First-principles data

We ran DFT-r2SCAN on NiTaH2 [Cmcm, orthorhombic] and found that its ρ is 11.96 g/cm3, its E_coh is 4.48 eV/atom and its N(E_F) is 0.30 per eV per atom.

When bismuth(III) bromide [C2/m, monoclinic] is calculated with r2SCAN+rVV10, the ΔE_f is -0.81 eV/atom. When BiBr3 (P21/c) is measured, the formation enthalpy is -276 kJ/mol (at 298 K).

When ZnPd2Li [Fm-3m, cubic] is calculated with DFT-PBEsol, the volume is 13.1 Å³/atom.

When Ba2KClF4 [P4/mmm, tetragonal] is calculated with DFT-r2SCAN, the computed band-gap energy is 5.90 eV.